{"compound": "L12 MnNi3", "space_group": "Pm-3m", "system": "+1.6% biaxial (001) strain at constant perpendicular cell length", "method": "MEAM (force field)", "remark": "without LO-TO splitting", "ω_max(Γ) [cm^-1]": 300}
{"compound": "cubic Hf2C", "space_group": "Fd-3m", "method": "PBEsol", "remark": "without LO-TO splitting", "ω_max(Γ) [cm^-1]": 679}
{"compound": "tetragonal B5N4P", "space_group": "I-4", "method": "r2SCAN", "remark": "without LO-TO splitting", "ω_max(Γ) [cm^-1]": 1077}
{"compound": "hexagonal K4Na2AsP", "space_group": "P-6m2", "method": "PET-OMat-S+D3(BJ) (machine-learned potential)", "remark": "without LO-TO splitting", "ω_max(Γ) [cm^-1]": 180}
{"compound": "monoclinic InAlTe3", "space_group": "P2_1/m", "system": "[010]–[001] shear strain: +1.2%", "method": "HSE06+D3", "remark": "without LO-TO splitting", "ω_max(Γ) [cm^-1]": 401}
{"compound": "tetragonal AgH4MoNSe4", "space_group": "I-4", "system": "at the lattice parameters of AgH4MoNS4", "method": "rVV10", "remark": "without LO-TO splitting", "ω_max(Γ) [cm^-1]": 3209}
{"compound": "rhombohedral PtTe", "space_group": "R3m", "method": "MACE-MPA-0 (machine-learned potential)", "remark": "without LO-TO splitting", "ω_max(Γ) [cm^-1]": 162, "measured": "PtTe (R-3m): highest zone-centre phonon = 185.1 cm⁻¹ (film, Raman)"}
{"compound": "Pb3Se4", "space_group": "Pbam", "method": "PET-MAD-S 1.6 (machine-learned potential)", "remark": "without LO-TO splitting", "ω_max(Γ) [cm^-1]": 169}
{"compound": "orthorhombic TaMo5", "space_group": "Cmmm", "system": "at p = 10 GPa", "method": "PBEsol", "remark": "without LO-TO splitting", "ω_max(Γ) [cm^-1]": 283}
{"compound": "InGa2Sb3", "space_group": "C222", "method": "r2SCAN", "remark": "without LO-TO splitting", "ω_max(Γ) [cm^-1]": 212}
{"compound": "GaAl5N5As", "space_group": "R3", "method": "r2SCAN", "remark": "without LO-TO splitting", "ω_max(Γ) [cm^-1]": 709}
{"compound": "tetragonal ordered Hg0.5Zn0.5Te", "space_group": "I-42d", "system": "at p = 3 GPa", "method": "PET-OMAD-S (machine-learned potential)", "remark": "without LO-TO splitting", "ω_max(Γ) [cm^-1]": 207}